Simulation summary

Q: What does DFT (LDA) give for the (10-10) surface plane of zincite (zinc monoxide) (5.7 Å film)?
A: The VBM depth below vacuum is 6.15 eV.
As measured, it has an ionisation energy of 8 eV ((10-10) face).

Task: estimate the DFT (PBE) result for the (0001) surface of InGaO3 (space group R-3) (4.7 Å film).
Answer: VBM depth below vacuum 5.23 eV

Q: What does RPBE give for monoclinic Sn₂Ge₂SeTe₃(010) surface (space group Cm) (10.8 Å film)?
A: The VBM depth below vacuum is 4.45 eV.

Q: What does DFT (PBE) give for the (100) surface of Mg5ZnO6 (space group C2/m) (4.5 Å film)?
A: The VBM depth below vacuum is 3.92 eV.

Q: What does HSE06@PBE give for β-gallium sesquioxide(100) surface (space group C2/m) (6.1 Å film)?
A: The VBM depth below vacuum is 8.41 eV.

Q: What does DFT (r2SCAN) give for a two-dimensional crystal of monoclinic BiSb₅Te₉ (space group Cm) (1 layer)?
A: The VBM depth below vacuum is 5.12 eV.

Q: What does DFT (PBEsol) give for rhombohedral LaNaTe₂(10-10) surface (space group R-3m) (4.0 Å film)?
A: The VBM depth below vacuum is 4.46 eV.

Task: estimate the revPBE result for rock-salt magnesium selenide(001) surface (space group Fm-3m) (10.9 Å film).
Answer: VBM depth below vacuum 5.34 eV

Task: estimate the DFT (PBE) result for V_W⁰ (next to 5 S and 1 Te) in a sheet of W₃S₅Te (27-atom cell) (remark: doubtful).
Answer: VBM depth below vacuum 4.84 eV

Q: What does PBE+D3(BJ) give for a sheet of NiGa2S4 (space group P-3m1) (2 layers) (remark: not the ground state)?
A: The VBM depth below vacuum is 4.38 eV.

Q: What does DFT (PBEsol) give for trigonal GaInNAs(11-20) surface (space group P3m1) (3.8 Å film)?
A: The VBM depth below vacuum is 5.36 eV.

Q: What does r2SCAN+D3(BJ) give for a two-dimensional crystal of rhombohedral Zr₂HfSe₆ (space group R-3) (3 layers)?
A: The VBM depth below vacuum is 5.92 eV.

Task: estimate the LAK result for a slab cut parallel to the (11-20) plane of BeSiP₂ (about 11 Å thick (on the ordered crystal's own axes)).
Answer: VBM depth below vacuum 5.60 eV

Task: estimate the revTPSS result for a two-dimensional crystal of MoW₂S₄Se₂.
Answer: VBM depth below vacuum 5.58 eV

Task: estimate the DFT (LDA) result for a two-dimensional crystal of monoclinic Mo₂S₃Te (space group Cm) (2 layers).
Answer: VBM depth below vacuum 5.35 eV

Task: estimate the DFT (LDA) result for the (110) surface of zinc-blende SiGe (space group F-43m) (9.9 Å film, hydrogen-capped).
Answer: VBM depth below vacuum 4.37 eV

Q: What does HSE06@PBE give for a two-dimensional crystal of PtSeTe (remark: doubtful)?
A: The VBM depth below vacuum is 5.78 eV.

Q: What does r2SCAN+D3(BJ) give for the (11-20) surface of 2H-CuInO2 (space group P63/mmc) (5.0 Å film)?
A: The VBM depth below vacuum is 4.58 eV.

Q: What does PBE+D3(BJ) give for a two-dimensional crystal of rhombohedral In₂SeS (space group R3m) (3 layers) (remark: doubtful)?
A: The VBM depth below vacuum is 5.96 eV.

Task: estimate the DFT (PBE) result for monoclinic BiSb₃S₂Te₄(010) surface (space group Cm) (4.2 Å film).
Answer: VBM depth below vacuum 4.70 eV

Task: estimate the r2SCAN+D3(BJ) result for the (001) surface of KH (space group Fm-3m) (11.2 Å film).
Answer: VBM depth below vacuum 4.02 eV

Q: What does HSE06@PBE give for the (010) surface of LaLuO3 (space group P21/m) (7.5 Å film) (remark: doubtful: the cells may differ in a second way, such as a distortion that only some of them made, so their differences needn't come from the stated change)?
A: The VBM depth below vacuum is 5.68 eV.

Task: estimate the DFT (PBEsol) result for monoclinic PtPdRb₄C₄(010) surface (space group C2/m) (5.3 Å film).
Answer: VBM depth below vacuum 1.41 eV

Task: estimate the DFT (LDA) result for the (11-20) surface of Sc2OSSe (space group P63mc) (5.3 Å film).
Answer: VBM depth below vacuum 5.24 eV

Q: What does HSE06@PBE give for a (11-20) film of GaP (about 8 Å thick, with Sb for the outermost P)?
A: The VBM depth below vacuum is 5.28 eV.

Task: estimate the DFT (PBEsol) result for the (0001) surface plane of rhombohedral gallium monoarsenide (GaAs) (space group R-3m) (6.7 Å film).
Answer: VBM depth below vacuum 4.50 eV
In experiments on GaAs (F-43m), the ionisation energy is 5.47 eV (vacuum-cleaved surface).

Q: What does rSCAN give for diamond cubic elemental silicon(111) surface (9.4 Å film, hydrogen-capped)?
A: The VBM depth below vacuum is 5.03 eV.

Task: estimate the DFT (PBE) result for the (100) surface of GeSi2N4 (space group P21/m) (13.5 Å film).
Answer: VBM depth below vacuum 6.82 eV

Task: estimate the DFT (PBE) result for monoclinic Al₃GaPAs₃(010) surface (space group Cm) (10.0 Å film).
Answer: VBM depth below vacuum 5.31 eV

Q: What does revPBE+D3(BJ) give for the (0001) surface of β-Ge3N4 (space group P63/m) (7.7 Å film)?
A: The VBM depth below vacuum is 5.67 eV.

Q: What does DFT (PBE) give for tetragonal Li₂KPS₄(100) surface (space group I-42m) (13.0 Å film)?
A: The VBM depth below vacuum is 5.83 eV.

Task: estimate the PBE+D3(BJ) result for the (0001) surface of hexagonal Na3Sb (space group P63/mmc) (14.3 Å film).
Answer: VBM depth below vacuum 2.85 eV
Experimentally, Na3Sb (P63/mmc) has an ionisation energy of 3.1 eV (film, effective photoemission threshold of photocathode).